Computed values

When CaMg2Ag4 (space group I4/mmm) is calculated with WC, the R(589 nm) is 80.67 %, the refractive index at a wavelength of 589 nm is 0.949, the imaginary refractive index (589 nm) is 3.980, the refractive index at a wavelength of 193 nm is 0.832 and the imaginary refractive index (193 nm) is 1.406.
When Ti<sub>4</sub>Si<sub>3</sub>Ge (space group P2/m) is calculated with PET-OMAD-S (machine-learned potential), the Hill-averaged shear modulus G<sub>H</sub> is 46.67 GPa, the Young's modulus E in the Hill approximation is 124.8 GPa, the polycrystalline Poisson's ratio ν (Hill average) is 0.337, the polycrystalline longitudinal sound velocity is 6.158 km s⁻¹, the v<sub>t</sub> (polycrystal) is 3.055 km s⁻¹ and the Debye temperature from elastic wave velocities is 419.0 K.
When ZrTi<sub>2</sub>SrO<sub>6</sub> (space group P4/mmm) is calculated with PBEsol, the formation enthalpy is -2.9 eV/atom.
When Bi6O8S (space group R-3) is calculated with PBEsol, the length of lattice vector a is 6.741 Å, the unit-cell parameter c is 19.89 Å, the theoretical density is 8.997 g/cc, the mean distance to the closest neighbouring atom is 2.226 Å and the shortest Bi–X distance (X in the first shell) is 2.150 Å.
When GeSi6C3 (space group R3m) (at 1.5 GPa) is calculated with r2SCAN+rVV10 (remark: doubtful: the cell's symmetry or starting geometry may have kept it from a lower structure), the length of lattice vector a is 3.050 Å, the unit-cell parameter c is 51.01 Å, the theoretical density is 3.360 g/cc, the mean distance to the closest neighbouring atom is 1.983 Å, the shortest Ge–X distance (X in the first shell) is 2.146 Å and the longest Ge bond length in the first coordination shell is 2.146 Å.
We ran optB88-vdW on Si<sub>9</sub>C<sub>7</sub> (space group P3m1) (remark: doubtful: it includes the strain energy of another functional's geometry) and found that its formation enthalpy is 0.5 eV/atom.
When NiPtCo<sub>5</sub>Fe<sub>7</sub> (space group P4mm) is calculated with N12, the N(E) within ~0.4 eV of E<sub>F</sub> is 1.038 states/eV per atom, the spin polarization near the Fermi level is -66.83 % and the maximum site-projected spin moment is 2.687 Bohr magnetons.
We ran r2SCAN+D3(BJ) on Bi5SbS4Te5 (space group P3m1) (+2% biaxial strain in the (0001) plane) and found that its strain-induced change in total energy is 6.003 meV per atom and its average of the two in-plane principal stresses (tension taken as positive) is 1.567 GPa.
We ran r2SCAN on SrBiF5 (space group Immm) and found that its atomic volume is 21 Å^3/atom.
When MgGeH<sub>6</sub> (space group R-3) is calculated with r2SCAN+D3(BJ), the atomic volume is 9 Å^3/atom.
We ran r2SCAN on Pb<sub>2</sub>Sn<sub>2</sub>SeTe<sub>3</sub> (space group Cmmm) (at 3 GPa) and found that its length of lattice vector a is 8.840 Å, its unit-cell edge length b is 12.47 Å, its unit-cell parameter c is 4.426 Å, its theoretical density is 7.578 g/cc, its mean distance to the closest neighbouring atom is 3.083 Å and its shortest Sn–X distance (X in the first shell) is 3.065 Å.
We ran r2SCAN on Al<sub>2</sub>La<sub>2</sub>SrGe<sub>4</sub> (space group P-1) (C2/m order) and found that its N(E) within ~0.4 eV of E<sub>F</sub> is 0.397 states/eV per atom and its energy relative to the ordered Cm structure is -16.48 meV per atom.
We ran PBEsol on Cr<sub>4</sub>Ba<sub>2</sub>As<sub>4</sub>N (space group Pmmm) (spins ferromagnetic) and found that its formation enthalpy is -0.6 eV/atom.
When MnHfO<sub>4</sub> (space group P2<sub>1</sub>/c) is calculated with r2SCAN (remark: doubtful), the theoretical minimum direct energy gap is 1.321 eV.
We ran r2SCAN on L10 RhTi (+3% uniaxial strain along [001]) and found that its atomic volume is 15 Å^3/atom. In the lab, unstrained RhTi (P4/mmm) shows a volume of 14.60 Å³/atom (diffraction).
We ran PBEsol+SOC on SnInAg (space group F-43m) and found that its N(E) within ~0.2 eV of E<sub>F</sub> is 0.364 states/eV per atom and its mean Fermi velocity ⟨v<sub>F</sub>⟩ is 9.065 10⁵ m/s.
When Ruddlesden-Popper barium orthostannate (space group I4/mmm) (+2% uniaxial strain along [110], other dimensions held) is calculated with HSE06, the theoretical minimum direct energy gap is 4.618 eV, the median optical transition energy is 10.34 eV, the strain-induced change in total energy is 3.392 meV per atom and the axial stress under uniaxial loading (tensile positive) is 3.502 GPa.
When Ir<sub>8</sub>Fe (space group I4/mmm) (+1% biaxial strain in the (001) plane) is calculated with PBEsol+DMFT, the largest local d moment surviving at long times in the paramagnet is 1.106 Bohr magnetons, the largest instantaneous d-shell magnetic moment is 2.162 Bohr magnetons and the mass enhancement m*/m is 1.349.
When SnGeS<sub>2</sub>Se<sub>2</sub> (space group Cm) (+2% biaxial strain in the (100) plane, other dimensions held) is calculated with r2SCAN+D3(BJ) (remark: doubtful), the m<sub>h</sub>* (harmonic average over directions) is 1.161 m_0.
We ran r2SCAN on SnNi<sub>2</sub>Sb (space group P-6m2) (+2.25% biaxial strain in the (11-20) plane, other dimensions held) and found that its R(589 nm) is 53.24 %, its refractive index at a wavelength of 589 nm is 2.547, its imaginary refractive index (589 nm) is 3.034, its refractive index at a wavelength of 193 nm is 1.112 and its imaginary refractive index (193 nm) is 2.056.
We ran PET-MAD-S 1.6 (machine-learned potential) on Ti<sub>2</sub>PbBaO<sub>6</sub> (space group Amm2) (at 5 GPa) and found that its atomic volume is 12 Å^3/atom.
When RhCo5 (space group P-62m) is calculated with PBEsol, the magnetic moment per atom is 1.5 μ_B/atom.
When ZnO (zinc oxide) (space group I4/m) is calculated with PBEsol, the theoretical minimum direct energy gap is 1.059 eV. Experimentally, ZnO (wurtzite, P63mc) has a band gap of 3.2 eV.
We ran MGGAC on AlMo<sub>2</sub>Co<sub>3</sub> (space group P4/mmm) and found that its N(E) within ~0.2 eV of E<sub>F</sub> is 0.397 states/eV per atom.
When magnesium metasilicate post-perovskite (space group Cmcm) (+2.4% uniaxial strain along [100]) is calculated with HSE06, the length of lattice vector a is 2.744 Å, the unit-cell edge length b is 9.070 Å, the unit-cell parameter c is 6.617 Å, the theoretical density is 4.049 g/cc, the mean distance to the closest neighbouring atom is 1.847 Å and the shortest Si–X distance (X in the first shell) is 1.777 Å. Measurements on unstrained MgSiO3 (enstatite, Pbca) find a density of 3190 kg/m³, or 3.19 g/cm³.
When Zn<sub>3</sub>Mg<sub>2</sub>S<sub>2</sub>O<sub>3</sub> (space group P1) is calculated with r2SCAN, the atomic volume is 15 Å^3/atom.
We ran PET-MAD-S 1.6 (machine-learned potential) on NbSi<sub>2</sub> (niobium disilicide) (space group Cmcm) and found that its Hill-averaged shear modulus G<sub>H</sub> is 81.43 GPa, its Young's modulus E in the Hill approximation is 208.3 GPa, its polycrystalline Poisson's ratio ν (Hill average) is 0.279, its polycrystalline longitudinal sound velocity is 6.891 km s⁻¹, its v<sub>t</sub> (polycrystal) is 3.816 km s⁻¹ and its Debye temperature from elastic wave velocities is 516.0 K. As measured, NbSi2 (P6222) has a shear modulus of 153.2 GPa (single crystal, resonant ultrasound spectroscopy), a Young's modulus of 362.8 GPa, a Poisson's ratio of 0.18 (295 K, resonant ultrasound) and a Debye temperature of 579 K (calorimetric, low-temperature specific heat).
When Sr2Ni6Sn (space group C2/m) (+0.5% uniaxial strain along [100]) is calculated with r2SCAN, the N(E) within ~0.2 eV of E<sub>F</sub> is 0.858 states/eV per atom, the strain-induced change in total energy is 0.103 meV per atom and the axial stress under uniaxial loading (tensile positive) is 0.191 GPa.
When CrMn<sub>2</sub>GeS<sub>6</sub> (space group R3) (+1.5% uniaxial strain along [0001]) is calculated with HSE06, the theoretical energy gap is 0.0 eV.
When Ga<sub>4</sub>Ag<sub>3</sub>PdSrBa (space group I2<sub>1</sub>2<sub>1</sub>2<sub>1</sub>) (+1.5% uniaxial strain along [001]) is calculated with PBEsol, the N(E) within ~0.4 eV of E<sub>F</sub> is 0.540 states/eV per atom, the strain-induced change in total energy is 0.364 meV per atom and the axial stress under uniaxial loading (tensile positive) is 0.505 GPa.
We ran LDA on SnAlRu<sub>3</sub>Y (space group P-6m2) and found that its N(E) within ~0.4 eV of E<sub>F</sub> is 1.132 states/eV per atom.
We ran r2SCAN on PbNiTi (space group F-43m) (on the lattice of TiPtPb) and found that its B<sub>0</sub> is 59 GPa.